Computed values

## ε-Cu3Sn [Pmmn]
HSE06 results
atomic volume: 14.4 Å³/atom
observed: volume 14.05 Å³/atom (diffraction)

## AuBiS2 [R-3m], +1.5% biaxial strain in the (0001) plane
WC results
strain energy: 1.764 meV atom⁻¹
mean in-plane normal stress in the tension-positive convention: 0.637 GPa

## α-BeCl2
r²SCAN+D3(BJ) results
lattice parameter along the a axis: 5.144 Å
lattice constant b: 9.683 Å
lattice parameter c: 5.201 Å
ρ: 2.049 g/cm3
mean NN distance: 2.026 Å
observed: a = 5.285, b = 9.807, c = 5.227 Å (diffraction, on the paper's own axes), density 1.9 g/cm³ (orthorhombic, 298 K)

## Ga3B4P7 [I-4m2], at 1.5 GPa
r2SCAN results
softest optical mode frequency at q = 0 (negative if unstable): 85.97 1/cm

## Ba4N2HI [R-3m]
PBEsol results
remark: doubtful
hole conductivity effective mass (directional harmonic mean): 1.149 mₑ

## Cu2In2S3Te [C2]
HSE06 results
calculated direct band gap: 1.164 eV
hole conductivity effective mass (directional harmonic mean): 0.444 mₑ

## In6PAs3Sb2 [P-4m2]
PET-OMat-S (machine-learned potential) results
atomic volume: 31.3 Å³/atom

## ScCu5 [F-43m]
RPA@r²SCAN results
formation energy: -0.16 eV atom⁻¹

## Zr3PdAu5Al3 [Imm2]
PET-OMat-S (machine-learned potential) results
formation energy: -0.61 eV atom⁻¹

## MgZn2O3 [I4/mmm]
PBEsol results
remark: without LO-TO splitting
ω_max(Γ): 514 1/cm

## ScTiCuGa [P4mm]
LAK results
atomic volume: 17.0 Å³/atom

## Ca2HFCl2 [P-4m2]
WC results
calculated electronic band gap: 4.10 eV

## Ti4WMo3C4 [R3m]
PBEsol results
atomic volume: 12.4 Å³/atom

## Sr2ZnHg3Al4 [Amm2]
SCAN results
remark: doubtful: it includes the strain energy of another functional's geometry
formation energy: -0.48 eV atom⁻¹

## SiGe3C4 [Pm]
HSE06 results
near-Fermi-level density of states (DOS, window half-width ≈ 0.4 eV): 0.178 states/eV per atom
highest Gamma-point phonon wavenumber of the calculated cell: 1381 1/cm

## Ga3AlP2As2 [R3m]
WC results
remark: doubtful: it includes the strain energy of another functional's geometry
formation energy: -0.39 eV atom⁻¹

## Cu2MoBr6 [R-3]
HLE17 results
calculated electronic band gap: 0.00 eV

## TiS [P63/mmc], -0.8% biaxial strain in the (10-10) plane
r2SCAN results
remark: without LO-TO splitting
ω_max(Γ): 355 1/cm

## PdAlO2 [R-3m]
PBEsol results
near-Fermi-level density of states (DOS, window half-width ≈ 0.2 eV): 0.122 states/eV per atom
Voigt–Reuss–Hill shear modulus: 99.71 GPa
aggregate Young's modulus Y (VRH): 257.3 GPa
second-order elastic constant C11: 341.9 GPa
second-order elastic constant C12: 109.0 GPa
second-order elastic constant C13: 85.72 GPa

## Ga4AlP2Bi3 [Cm]
HSE06 results
formation energy: -0.18 eV atom⁻¹

## In3Al [Cmmm]
optPBE-vdW results
atomic volume: 25.8 Å³/atom

## TaMo2 [Cmcm]
HSE06 results
remark: doubtful: it includes the strain energy of another functional's geometry
formation energy: -0.14 eV atom⁻¹

## TlCdInBr6 [P312]
HSE06 results
calculated electronic band gap: 3.46 eV

## CaPtSiN [P4/nmm]
HISS+SOC results
near-Fermi-level density of states (DOS, window half-width ≈ 0.2 eV): 0.164 states/eV per atom

## ZrCoBi [F-43m]
PBEsol results
atomic volume: 19.3 Å³/atom

## Ga2O3 [Pbcn], +2% biaxial strain in the (100) plane
r2SCAN results
remark: without LO-TO splitting
ω_max(Γ): 707 1/cm
observed: unstrained Ga2O3 (beta, monoclinic, C2/m): highest zone-centre phonon 767.3 cm⁻¹ (293 K, polarized micro-Raman)

## RePd8 [I4/mmm]
optB86b-vdW+SOC results
near-Fermi-level density of states (DOS, window half-width ≈ 0.2 eV): 1.123 states/eV per atom

## MgLu2IrO6 [R-3]
HSE06 results
atomic volume: 11.8 Å³/atom

## YLuGe2O7 [C2]
r2SCAN results
remark: doubtful: the cells may differ in a second way, such as a distortion that only some of them made, so their differences needn't come from the stated change
static k value: 10.2

## Ti2Ir3Ga [P4/mmm]
r2SCAN results
formation energy: -0.77 eV atom⁻¹

## Ti2CuAl3 [R-3m], +1.5% biaxial strain in the (11-20) plane
PBEsol+DMFT results
largest lasting magnetic moment of any d shell in the paramagnetic regime: 0.399 μ_B
maximum instantaneous local moment of a d shell: 1.690 μ_B
effective mass enhancement: 1.312

## C3IN [P2_1/m], at 3 GPa
LDA+SOC results
remark: without LO-TO splitting
ω_max(Γ): 2259 1/cm